Computed values

Formula & Symmetry & System & Functional & Remark & Result & experiment \\
\hline
Nb$_{4}$Ru & C2/m, No. 12 & (111) face & r2SCAN & - & work function 4.49 eV & - \\
Ca$_{2}$GdRuO$_{6}$ & C2/m, No. 12 & - & HSE06 & - & calculated E$_{gap}$ 2.38 eV & - \\
rock salt potassium chloride & - & (100) face & r2SCAN & - & valence band maximum below the vacuum level 6.54 eV & KCl (Fm-3m): ionisation energy 8.6 eV (slow-electron absorption) \\
Au2SiO3 & P212121 & - & r2SCAN & - & electron effective mass for density of states calculations 3.37 m_e; density of states effective mass of holes m$_{dh}$ 2.36 m_e; smallest splitting between the lowest and next conduction bands near the conduction band minimum 0.00 eV; lightest principal electron mass 0.73 m_e; m*$_{e}$ along the heaviest axis 5.13 m_e; absolute CBM offset between spin channels 0.00 eV & - \\
ordered GeSe$_{0.2}$S$_{0.8}$ & C2/m, No. 12 & (001) face & r2SCAN+rVV10 & perhaps lowered by a distortion & surface formation energy 0.30 J m⁻² & - \\
ZrIrSn & P-62m, No. 189 & - & PBEsol & - & mass density 11.79 g/cm3; energy relative to competing phases 19 meV per atom; N(E$_{F}$) 0.16 per eV per atom & - \\
nickel carbodiimide (NiCN$_{2}$) & R-3m, No. 166 & - & r2SCAN+rVV10 & - & maximum local moment m$_{max}$ 1.49 μB; μ_0M_s 0.00 T; energetic preference for ferromagnetism over the lowest-lying alternative ordering -122 meV per magnetic atom & - \\
Sc2OsAu & Fm-3m & (110) surface & r2SCAN+rVV10 & - & surface formation energy 1.81 J m⁻² & - \\